Simulation summary

Task: estimate the DFT-PBE result for Mg2TiSiO6 (space group Cm).
Answer: CBM effective mass 2.58 m_e

Q: What does DFT-PBE give for the (001) surface of Li2HOI (space group Pnma) (9.9 Å film)?
A: The slab thickness d between the centres of the outermost atoms is 9.188 Å and the shortest interatomic distance is 0.973 Å.

Q: What does DFT-PBEsol give for Zn substituting for Co (6-fold site) in Hf4Co7Ge6 (space group Im-3m) (1 in 14)?
A: The density of electronic states g(E) within roughly 0.4 eV on either side of the Fermi level is 0.528 states/eV per atom.

Task: estimate the PBEsol+D3 result for the (110) surface of chalcopyrite CuInSe2 (space group I-42d) (8.3 Å film).
Answer: electron affinity χ 4.5 eV
Experimentally, CuInSe2 (chalcopyrite, I-42d) has an electron affinity of 4.58 eV (300 K).

Q: What does SevenNet-0 (machine-learned potential) give for Nb3Co8 (space group C2/m)?
A: The softest optical mode frequency at q = 0 (negative if unstable) is 69.96 cm⁻¹.

Q: What does DFT-PBEsol give for the (110) surface of Li2ScAg2 (space group C2/m) (10.4 Å film)?
A: The average nearest-neighbor distance ⟨d_NN⟩ is 2.677 Å, the slab thickness d between the centres of the outermost atoms is 10.74 Å and the shortest interatomic distance is 2.565 Å.

Task: estimate the HSE06@PBE result for a sheet of LiGaCl4 (space group C2/m) (2 layers).
Answer: calculated E_g^dir 4.578 eV

Task: estimate the PBE0 result for Sc2InAl2N5 (space group Cm).
Answer: calculated VBM–CBM gap 3.6 eV

Task: estimate the DFT-PBE result for neutral antisite Hf on the Ta sublattice in HfTaN2 (space group P-6m2) (periodic cell with 36 atoms).
Answer: density of electronic states g(E) within roughly 0.4 eV on either side of the Fermi level 0.340 states/eV per atom

Q: What does DFT-PBE give for CrSi2 (space group P6422)?
A: The average volume per atom is 12 Å3/atom.
Measurements on it find a volume of 12.02 Å³/atom (diffraction).

Q: What does DFT (LDA) give for SnGeSeTe(11-20) (space group R3m) (thickness t = 6.3 Å)?
A: The calculated E_g^dir is 0.601 eV.

Q: What does DFT (r2SCAN) give for Zn4Se2TeS (space group I-42m)?
A: The a is 5.710 Å, the cell length c is 11.39 Å, the theoretical density is 5.177 g/cm^3, the average nearest-neighbor distance ⟨d_NN⟩ is 2.413 Å and the shortest interatomic distance is 2.351 Å.

Q: What does PBE+D3(BJ) give for lithium gallium oxide(110) (space group P4/mmm) (thickness t = 6.4 Å)?
A: The ionisation energy is 5.7 eV.

Task: estimate the r²SCAN+rVV10 result for LiTiO2(001) (space group I41/amd) (thickness t = 4.2 Å) (remark: doubtful).
Answer: E_vac − E_F 2.2 eV

Task: estimate the DFT (LDA) result for tetragonal WSi2 (space group I4/mmm).
Answer: density of electronic states g(E) within roughly 0.4 eV on either side of the Fermi level 0.139 states/eV per atom

Task: estimate the DFT-PBEsol result for Ge2STe(010) (space group Cm) (thickness t = 9.9 Å) (remark: doubtful: the cells may differ in a second way, such as a distortion that only some of them made, so their differences needn't come from the stated change).
Answer: calculated VBM–CBM gap 0.6 eV

Q: What does DFT (r2SCAN) give for Se substituting for S in SbSI (space group Pnma) (1 in 8) (remark: doubtful: it includes the strain energy of another functional's geometry)?
A: The substitutional energy is 0.1 eV.

Task: estimate the DFT-PBEsol result for LiSnSb(100) (space group Cmc21) (thickness t = 8.5 Å).
Answer: ionisation energy 4.3 eV

Task: estimate the DFT-PBE result for neutral antisite C on the N sublattice in Zr4C3N (space group Pm-3m) (periodic cell with 32 atoms).
Answer: mean outward displacement of first-shell atoms from the defect site -0.005 Å and largest atomic shift in the host crystal 0.009 Å

Q: What does DFT-PBE give for a (100) slab of copper(I) antimonide (approximately 9 Å thick, with Li on the outermost Cu sites)?
A: The E_vac − E_F is 3.6 eV.

Task: estimate the PET-OMat-S (machine-learned potential) result for neutral antisite Ge on the Si sublattice (site 2 of 5) in Sn4Ge3Si5 (space group Cm) (pure-element reservoirs, 36-atom supercell).
Answer: E_form -0.2 eV

Task: estimate the DFT (LDA) result for MoGe(10-10) (space group P6/mmm) (thickness t = 10.9 Å).
Answer: E_vac − E_F 4.5 eV

Task: estimate the DFT-PBE result for the (110) surface of YScN2 (space group P4/mmm) (4.7 Å film).
Answer: calculated VBM–CBM gap 0.4 eV

Q: What does DFT-PBE give for the (010) surface of Sc2Se3 (space group Pnma) (5.7 Å film)?
A: The ionisation energy is 5.9 eV.